Computed values

Calculations on GePt2Si (space group Pmn21) with rSCAN (remark: doubtful: it includes the strain energy of another functional's geometry) yield a formation energy per atom of -0.55 eV atom⁻¹.

Calculations on a neutral missing Ru atom in AlRu2Ti (space group P4/mmm) (pure-element reservoirs, 32-atom supercell) with PET-OMat-S (machine-learned potential) yield a defect formation energy of 2.25 eV.

Calculations on a neutral O vacancy (site 1 of 3) in theta-Al2O3 (space group C2/m) (30-atom cell) with PBE0@PBE yield a calculated widest band gap in the vicinity of the Fermi level of 4.953 eV and a calculated occupied-unoccupied gap of 4.953 eV. As measured, undoped Al2O3 (θ, C2/m) has a band gap of 7.4 eV.

Calculations on MgSiO3 (magnesium metasilicate) (space group C2/m) with MACE-MPA-0+D3(BJ) (machine-learned potential) yield a volume of 9.2 A^3/atom. Measurements on MgSiO3 (Pbca) find a volume of 10.41 Å³/atom (diffraction).

Calculations on the (001) facet of PdSn (space group Pnma) (film thickness 12.6 Å) with GGA-PBE yield a density of states within about 0.2 eV of the Fermi energy of 0.461 states/eV per atom.

Calculations on the (110) surface of Li2AgGe (space group Fm-3m) (8.7 Å film) with LDA yield a density of states within about 0.2 eV of the Fermi energy of 0.382 states/eV per atom.

Calculations on a neutral missing Zr atom in O8SiZr3 (space group P-43m) (supercell of 48 atoms) with HSE06@PBE yield a calculated widest band gap in the vicinity of the Fermi level of 3.548 eV, a calculated occupied-unoccupied gap of 1.754 eV, a net spin magnetization integrated over the cell of 4 Bohr magnetons and a maximum spin magnetic moment on a single atom of 0.413 Bohr magnetons.

With LDA, we obtain for TaSe2 (tantalum diselenide) (space group P63/mmc) a volume of 21.0 A^3/atom. Measurements on it find a volume of 21.58 Å³/atom (diffraction).

Calculations on zinc-blende AlAs (space group F-43m) with PET-MAD-S 1.6 (machine-learned potential) yield a volume of 22.9 A^3/atom. Experiment gives AlAs (F-43m) a volume of 22.67 Å³/atom (diffraction).

Calculations on a sheet of ReSTe (space group R3m) (2 layers) with LDA (VWN) yield a density of states within about 0.2 eV of the Fermi energy of 0.796 states/eV per atom.

With GGA-PBE, we obtain for GeSi5Sn2 (space group R3m) an a of 4.095 Å and a unit cell dimension c of 40.33 Å.

With rev-vdW-DF2, we obtain for a neutral missing B atom (site 3 of 3) in AlB3N4 (space group Pm) (supercell of 32 atoms) a mean radial displacement of the defect's first coordination shell (positive outward) of 0.237 Å and a greatest distance moved by any host atom of 0.539 Å.

With GGA-PBEsol, we obtain for a neutral missing N atom in ZnSiN2 (zinc silicon nitride) (space group R-3m) (pure-element reservoirs, 28-atom supercell) a defect formation energy of 3.83 eV.

Calculations on a freestanding sheet of In2SSe (space group P-3m1) (3-layer slab) with PBE+D3(BJ) (remark: doubtful) yield a CBM depth below vacuum of 4.86 eV.

Calculations on a Cu substitutional on Zn in ZnF2 (zinc fluoride) (space group Pbcn) (doped with 12.5% copper) with GGA-PBEsol yield a calculated widest band gap in the vicinity of the Fermi level of 1.780 eV and a calculated occupied-unoccupied gap of 0.178 eV. As measured, undoped ZnF2 (P42/mnm) has a band gap of 7.0 eV.

Calculations on the (110) facet of chalcopyrite copper gallium diselenide (film thickness 9.9 Å) with GGA-PBEsol yield a calculated energy gap of 1.03 eV. When bulk CuGaSe2 (chalcopyrite, I-42d) is measured, the band gap is 1.63 eV (298 K).

Calculations on Hf2N5W2Zr (space group Imm2) with r2SCAN+rVV10 (remark: doubtful: it includes the strain energy of another functional's geometry) yield a formation energy per atom of -1.27 eV atom⁻¹.

With revTPSS, we obtain for a freestanding sheet of BN (boron nitride) (space group P-6m2) (4-layer slab) (remark: doubtful) an ionization potential (IP) of 5.85 eV.

Calculations on the (100) surface of NbAsP (space group C2/m) (11.9 Å film) with GGA-PBEsol yield a calculated energy gap of 0.00 eV.

Calculations on the (001) facet of BaSn (space group Cmcm) (film thickness 9.5 Å) with SevenNet-l3i5 (machine-learned potential) yield a specific surface energy of 0.31 J m-2.

With GGA-PBEsol, we obtain for a neutral Ti vacancy in epsilon-Ti2N (space group P42/mnm) (24-atom cell) a mean radial displacement of the defect's first coordination shell (positive outward) of 0.019 Å and a greatest distance moved by any host atom of 0.101 Å.

With GGA-PBEsol, we obtain for a Ga substitutional on Sb in half-Heusler CoNbSb (substitution level 1/8) a substitution energy E_sub of -1.16 eV.

With PBE+D3(BJ), we obtain for Ni2SeTe (space group P4mm) (remark: without LO-TO splitting) a maximum zone-center phonon frequency (no LO-TO splitting) of 257 cm-1.

Calculations on the (001) facet of GeN2OSi (space group P21) (film thickness 9.6 Å) with WC (remark: doubtful: it includes the strain energy of another functional's geometry) yield a specific surface energy of 1.57 J m-2.